Computed values

HSEsol predicts that Y4CoCu3 in Pmm2, #25 has a density of states within about 0.4 eV of the Fermi level of 0.592 states/eV per atom. HSE06 predicts that γ-MnO2 in C2/m, #12 (remark: not the ground state) has a largest spin moment on one atom of 2.757 μB. When MnO2 (P42/mnm) is measured, the ordered moment is 2.34 μB (for Mn). HSEsol predicts that AgInHfS4 in Imma, #74 has a calculated widest gap near the Fermi level of 1.500 eV and a calculated gap between filled and empty levels of 1.500 eV. PBEsol predicts that InNiF6 in R-3 (remark: doubtful) has a lowest optical phonon at the zone centre (negative if imaginary) of -53.50 cm⁻¹. r2SCAN predicts that Ni substituting for Cu (NiCu) (site 2 of 2) in Cu3Al in Pmmn, #59 (1 in 24) has a lattice constant a of 4.186 Å, a lattice constant b of 5.157 Å, a lattice constant c of 4.445 Å, a mean distance from the doped site to its 12 nearest neighbours of 2.553 Å and a change in volume per atom of -0.448 %. DD-r²SCANH gives a neutral missing N atom (VN) (next to 1 Ge, 2 Y and 1 Zn) in YZnGeN3 in Cc, #9 (36-atom cell) a calculated gap between filled and empty levels of 1.423 eV, a net spin moment of the cell of 1 μB and a largest spin moment on one atom of 0.072 μB. LDA gives the (100) face of YCoSn in Pnma, #62 (14.4 Å film) (remark: doubtful: it includes the strain energy of another functional's geometry) a surface energy of 1.62 J/m2. PBEsol gives Zr4Ag4Si5Ge3 in I-42m, #121 a volume of 16.9 Å³/atom.